DFT results

Crystal; Space group; expt.; Theory; Remark; Highest zone-center phonon [cm-1]
Ti₂InC; P6₃/mmc; -; AM05; without LO-TO splitting; 653
rock-salt europium sulfide; -; zone-centre TO phonon 186.5 cm⁻¹ (cubic, 2 K, IR measurement); r2SCAN+D3; without LO-TO splitting; 205
Ti₂AlC MAX phase; P6₃/mmc; -; BEEF-vdW; without LO-TO splitting; 639
2H-tin disulfide; P3̄m1; highest zone-centre phonon 339 cm⁻¹ (single crystal, room-temperature far-infrared reflectivity); optB86b-vdW; without LO-TO splitting; 330
M-type hexaferrite BaFe₁₂O₁₉; -; BaFe12O19 (M-type hexaferrite (magnetoplumbite), P63/mmc): highest zone-centre phonon 720 cm⁻¹ (film, Raman scattering); GGA-PBE; without LO-TO splitting; 590
rock-salt europium selenide; -; zone-centre TO phonon 130 cm⁻¹ (cubic, 4.2 K, Raman scattering); GGA-PBEsol; without LO-TO splitting; 150
wurtzite cadmium sulfide; P6₃mc; CdS (F-43m): highest zone-centre phonon 246 cm⁻¹ (film, 4.1 nm, 100 K, in situ resonant Raman); GGA-PBEsol; without LO-TO splitting; 295
alpha-cesium chloride; Pm3̄m; CsCl (Pm-3m): highest zone-centre phonon 101 cm⁻¹ (film, far-infrared transmission); optB86b-vdW; without LO-TO splitting; 102